Simulation summary

formula	space group	case	functional	remark	result	experiment
TlBiS2	R-3m	using the r2SCAN-rVV10 relaxed structure	HSE06 with spin-orbit coupling	-	calculated smallest direct band-gap energy Eg,dir 0.26 eV	band gap 0.4 eV
C14 HfAl2	P63/mmc	-	MS2	-	ΔEf -0.45 eV/atom	-
VOCl	Pmmn	-	PBE0	in its own antiferromagnetic order	magnetization M 0.00 μ_B/atom	-
CsOH	Cmc21	-	PET-OMat (a learned potential that was trained on PBE), at its own relaxed structure and not DFT's	-	atomic volume 19.8 A^3/atom	-
KV2O4(IO3)3	Ima2	-	HSE06+D3	-	ΔEf -1.14 eV/atom	-
CoP	Pnma	-	HSE06+D3	-	spin moment at the Co site 0.38 Bohr magnetons	-
LaPd2As2	I4/mmm	-	optB86b-vdW	-	lattice parameter along the a axis 4.321 Å; lattice constant c 10.404 Å	-
Rb2Cu2TiS4	P42/mcm	-	r2SCAN	-	lattice parameter along the a axis 5.604 Å; lattice constant c 13.337 Å	a = 5.605, c = 13.154 Å (153 K, X-ray diffraction)
tetragonal SrMoO4	-	-	PBEsol	-	lattice parameter along the a axis 5.382 Å; lattice constant c 11.903 Å	a = 5.391, c = 12.012 Å (tetragonal scheelite, 300 K, powder XRD)
monoclinic perovskite BiMnO3	C2/c	-	r2SCANh	-	ΔEf -1.65 eV/atom	-
trigonal SbI3	-	-	PBE+D3	-	calculated band-gap energy 2.00 eV	band gap 2.3 eV
Na7Co2O6	C2/c	-	LAK	-	ΔEf -1.55 eV/atom	-